Simulation summary

r2SCAN+rVV10 predicts that ThCl2F2 [Pnma] has a V/N of 20.3 Å^3/atom.
r2SCAN predicts that DyMoO₄Cl [#12] has a V/N of 17.2 Å^3/atom.
As measured, GdPdSn (Pnma) has a volume of 22.08 Å³/atom (diffraction). PBE predicts that GdPdSn [#62] has a V/N of 22.9 Å^3/atom.
r2SCAN+U gives CoMnF6 [P-1] a V/N of 12.1 Å^3/atom.
r2SCAN+U gives AlCrO₃ [#155] a V/N of 9.1 Å^3/atom.
r2SCAN gives MgCd3(CO3)4 [R-3] a V/N of 10.9 Å^3/atom.
r2SCAN+U predicts that AgMn₃O₆ [#10] has a V/N of 12.6 Å^3/atom.
r2SCAN+rVV10 gives YMoBO₆ [#4] a V/N of 11.5 Å^3/atom.
r2SCAN+U predicts that KTiF₄ [#71] has a V/N of 17.4 Å^3/atom.
r2SCAN predicts that SrCoMnThO₆ [#2] has a V/N of 11.7 Å^3/atom.
r2SCAN gives Ru2BP [Pmn21] a V/N of 11.7 Å^3/atom.
r2SCAN+rVV10 gives CoFeO₃(OH) [#12] a V/N of 8.0 Å^3/atom.